DFT results

[PBE+D3(BJ)] W2MoVS8 (Pmm2), -1.5% biaxial strain in the (010) plane: a-axis lattice constant = 3.103 Å, unit-cell parameter b = 11.97 Å, cell parameter along the c axis = 5.380 Å, theoretical density = 6.409 g/cc, mean nearest-neighbour distance = 2.368 Å, d_min(W–first shell) = 2.374 Å
[PBEsol] monoclinic Ti2ZrPb3O9 (Pm), biaxial ε∥ = +2%, (010) plane: a-axis lattice constant = 5.904 Å, unit-cell parameter b = 3.908 Å, cell parameter along the c axis = 9.115 Å, theoretical density = 7.805 g/cc, mean nearest-neighbour distance = 2.019 Å, d_min(Ti–first shell) = 1.741 Å
[PBE+D3(BJ)] trigonal SnTaHfS6 (P3m1), pressure: 4 GPa: a-axis lattice constant = 3.479 Å, cell parameter along the c axis = 16.48 Å, theoretical density = 6.449 g/cc, mean nearest-neighbour distance = 2.503 Å, d_min(Hf–first shell) = 2.503 Å, first-shell Hf bond distance (max.) = 2.505 Å
[PBE] PbAs2S4 (Pnma): a-axis lattice constant = 9.467 Å, unit-cell parameter b = 3.758 Å, cell parameter along the c axis = 18.53 Å, theoretical density = 4.889 g/cc, mean nearest-neighbour distance = 2.426 Å; vs experiment: a = 7.89, b = 4.19, c = 19.62 Å (diffraction, on the paper's own axes); PbAs2S4 (sartorite, P21/c): density 5.1 g/cm³ (single crystal)